hexagonal zinc monoantimonide (space group P6₃/mmc) / r2SCAN+rVV10 / volume per atom 27.6 Å^3/atom [expt.: ZnSb (Pbca): volume 24.41 Å³/atom (diffraction)]
PaOsSb (space group F-43m) / DFT (r2SCAN) / elastic shear modulus 53 GPa / Young's modulus (Y) 143 GPa
cubic magnesium telluride (space group F-43m), temperature: 300 / Boltzmann equation in PET-MAD, on a structure that the potential relaxed and DFT didn't / fractional contribution of the wave-like channel to κph at T = 300 K from the BTE using a machine-learning potential (MLP) 1.08 % / four-phonon scattering rate normalized to the total rate for heat-carrying phonons at 300 K (BTE with MLP force constants) 20.1 % / phonon MFP at 50% of cumulative κL at 300 K from the Boltzmann transport equation with an MLIP 165.5 nm / BTE-calculated a-axis lattice thermal conductivity κL at T = 300 K using a machine learning potential (MLP) 16.80 W/(m K) / κ_lat along the b axis at 300 K from the phonon Boltzmann equation with a machine-learned potential 16.80 W/(m K) / c-axis lattice thermal conductivity at 300 K from the Boltzmann transport equation with a machine-learned potential 16.80 W/(m K)
hexagonal Sb₂Te (01-13) surface (space group P-3m1) / r2SCAN+D4 / WF 4.32 eV
LiCaPtSb (space group F-43m) / r2SCAN+rVV10 / D_calc 8.03 g cm⁻³ / energy relative to the most stable decomposition products 139 meV per atom / atomization energy per atom 4.03 eV per atom / Fermi-level density of states 0.02 per eV per atom
cubic indium monochloride (space group Fm-3m) / DFT (r2SCAN) / D_calc 3.83 g cm⁻³ / energy relative to the most stable decomposition products 75 meV per atom / atomization energy per atom 2.74 eV per atom [expt.: InCl (P213): cohesive energy 2.95 eV per atom; InCl (phase not stated): density 4.19 g/cm³ (cubic)]
orthorhombic CsNaY₂In(O₂)F₉ (space group Amm2) / the Bethe-Salpeter equation for an X-ray absorption spectrum (on r2SCAN's bands) / BSE-calculated cross-section σ at the first peak of the oxygen K-edge NEXAFS spectrum 6.07 Mb
orthorhombic bismuth metasilicate (space group Cmc2₁) / r2SCAN+rVV10 / calculated bandgap 3.27 eV
hexagonal LaCu₃Au₂ (space group P6/mmm) / DFT (r2SCAN) / E_f -0.36 eV per atom
orthorhombic aluminum orthovanadate (space group Cmcm) / DFT (r2SCAN) / bulk modulus B 122 GPa
orthorhombic barium cuprate (space group Cmcm) / r2SCAN+U / volume per atom 16.2 Å^3/atom
rhombohedral SrNi₆Al₆TiO₁₈ (space group R-3) / r2SCAN+U / bulk modulus B 190 GPa
hexagonal Dy₆Ga₃Sn₇ (space group P-6) / DFT (r2SCAN) / volume per atom 24.9 Å^3/atom
tetragonal InBi₂ (space group P4/nmm) / DFT (r2SCAN) / E_f 0.06 eV per atom
NaLiCa4Sb2O2 (space group Pmm2) / r2SCAN+rVV10 / volume per atom 21.7 Å^3/atom
PbLaGaTiO6 (space group R3) / r2SCANh (remark: without LO-TO splitting) / ω_max(Γ) 781 cm-1